Computed values

PdSe (space group P-3m1), neutral Pd vacancy, 36-atom cell, Se-rich; r2SCAN meta-GGA; E_f: -0.2 eV
MgCdZn2O4 (space group Amm2), (010) surface, 7.9 Å film; r2SCAN meta-GGA; surface energy per unit area: 2.6 J m⁻²
(112̄0)-oriented NbHf₃C₄ surface (space group R3̄m, rhombohedral), 8.1 Å thin film; DFT (PBE); surface energy per unit area: 3.4 J m⁻²
Sr₅Si₂Se (space group P4/mmm, tetragonal), neutral Se-on-Si antisite (Se_Si), 32-atom simulation cell, with respect to the elemental phases; AM05 (remark: doubtful: it includes the strain energy of another functional's geometry); E_f: -3.7 eV
MoFePt2 (space group P4/mmm), (110) surface, 7.7 Å film; DFT (PBEsol); surface energy per unit area: 2.7 J m⁻²
Ag₆MgCl₈ (space group I4/mmm, tetragonal), Cl-site Se (Se_Cl) (6-fold site), sublattice concentration 1/16; MACE-MPA-0 (machine-learned potential); energy of substitution: 1.1 eV
FeSb₂, (010)-oriented slab, approx. thickness 13 Å, Sn instead of the outermost Sb; DFT (PBE); DOS near EF (about ±0.2 eV): 0.610 states/eV per atom; spin polarization near the Fermi level: 8.74 %; maximum atom-resolved spin moment: 1.387 μB
(111)-oriented Al₃Cu surface (space group Pm3̄m, cubic), 4.5 Å thin film; DFT (PBEsol); average nearest-neighbor distance: 2.707 Å; vertical distance between the film's topmost and bottommost nuclei: 2.384 Å; shortest interatomic contact: 2.707 Å
Ga₄PtRhLi₂ (space group R3̄m, rhombohedral), Rh-site Pd (Pd_Rh), +2% (0001) biaxial strain ({111} of the parent cubic lattice), 25% Pd-doped; DFT (PBE); DOS near EF (about ±0.4 eV): 0.304 states/eV per atom
Si (space group C2/m, monoclinic); GFN1-xTB (tight binding); average volume per atom: 23 Å³/atom [lab value: Si (Fd-3m): volume = 20.02 Å³/atom (300 K, diffraction)]
ZrMoS4 (space group P-6m2), neutral S vacancy (next to 3 Zr), 24-atom cell, from the pure elements; PET-OMAD-S (machine-learned potential) (remark: doubtful: it includes the strain energy of another functional's geometry); E_f: 2.4 eV
Te₅Se (space group C2, monoclinic), Se-site Sb (Sb_Se), sublattice concentration 1/6; SevenNet-l3i5+D3(BJ) (machine-learned potential); energy of substitution: -0.1 eV